Calculated properties

Sr₂NH (R-3m) by G0W0 with spin-orbit coupling => theoretical band gap Eg 2.98 eV
La₂Rh₂Cd (P4/mbm) by r2SCAN+rVV10 => theoretical band gap Eg 0.00 eV
Cs2SiTe3 (C2/m) by r²SCAN => theoretical band gap Eg 1.38 eV
Mg₃Pd₂AgH₃ (Pmmm) by r²SCAN => theoretical band gap Eg 0.00 eV
CaTiN2 (P4/nmm) by HSE => theoretical band gap Eg 1.93 eV
As₂Te₂S (R-3m) by HSE => theoretical band gap Eg 1.02 eV
BaGa2As2 (P21/c) by r²SCAN => theoretical band gap Eg 1.46 eV
CaPb3Br8 (Pm-3m) by HSE => theoretical band gap Eg 3.56 eV
InTaOBr4 (C2) by HSE => theoretical band gap Eg 1.44 eV
YSbBr₆ (R3) by HSE06 with spin-orbit coupling => theoretical band gap Eg 3.69 eV
PbHfO3 (P4/mbm) by HSE => theoretical band gap Eg 3.19 eV; vs expt.: PbHfO3 (perovskite, Pbam): band gap = 3.4 eV (optical measurement)
MgInCl₃ (R-3) by HSE => theoretical band gap Eg 3.65 eV